According to DFT (PBEsol), tetragonal GaSb [P4/mmm, #123] (remark: without LO-TO splitting) has a highest phonon wavenumber at q = 0 (without LO–TO splitting) of 104 1/cm. Experimentally, GaSb (zinc blende, F-43m) has a highest zone-centre phonon of 225.6 cm⁻¹ (Raman scattering).